Simulation summary

Q: What does DFT-r2SCAN give for monoclinic Mg15Rh3Cu2Hg in C2/m, No. 12?
A: The volume is 19.3 Å³/atom.

Task: estimate the DFT-PBEsol result for MgAg2SiTe4 in I-42m.
Answer: volume 30.4 Å³/atom

Q: What does MACE-MPA-0 (machine-learned potential) give for orthorhombic Na4CuAgCl6 in Cmmm, No. 65?
A: The volume is 22.1 Å³/atom.

Task: estimate the DFT-r2SCAN result for orthorhombic Ag2CdSiS2Te2 in Fmm2, No. 42.
Answer: volume 26.7 Å³/atom

Task: estimate the DFT-PBEsol result for BaZnO2 in Pna21.
Answer: volume 16.7 Å³/atom
Experiment gives BaZnO2 (P3121) a volume of 17.00 Å³/atom (diffraction).

Task: estimate the PET-OMat-S (machine-learned potential) result for rhombohedral RbK2TiCl6 in R-3, No. 148.
Answer: volume 32.3 Å³/atom

Task: estimate the SevenNet-l3i5 (machine-learned potential) result for orthorhombic NbVO4 in Pmc2_1, No. 26.
Answer: volume 12.9 Å³/atom

Task: estimate the DFT-PBEsol result for cubic Lu4NO3 in Pm-3m, No. 221.
Answer: volume 12.6 Å³/atom

Q: What does PET-OMat-S (machine-learned potential) give for rhombohedral Rh3Ga2Al2 in R-3m, No. 166?
A: The volume is 15.1 Å³/atom.

Q: What does r2SCAN+rVV10 give for rhombohedral lead metastannate in R-3c, No. 167?
A: The volume is 13.4 Å³/atom.
When PbSnO3 (Fd-3m) is measured, the volume is 15.39 Å³/atom (diffraction).

Q: What does PET-OMAD-S (machine-learned potential) give for Ge4Sn4Se3STe4 in Pm?
A: The volume is 26.0 Å³/atom.

Task: estimate the DFT-PBEsol result for Sc2CuGa2 in P4/mbm.
Answer: volume 17.3 Å³/atom

Q: What does EAM (force field) give for tetragonal Ta3WMo2 in P4/mmm, No. 123?
A: The volume is 16.7 Å³/atom.

Task: estimate the DFT-PBEsol result for orthorhombic Mg4Hf4SbAs3 in Amm2, No. 38.
Answer: volume 20.4 Å³/atom

Task: estimate the DFT-HSE06 result for rhombohedral ScInGaCrO6 in R3, No. 146.
Answer: volume 10.9 Å³/atom

Task: estimate the DFT-HSE06 result for triclinic Cu3TaNbO8 in P1, No. 1 (remark: not the ground state).
Answer: volume 11.6 Å³/atom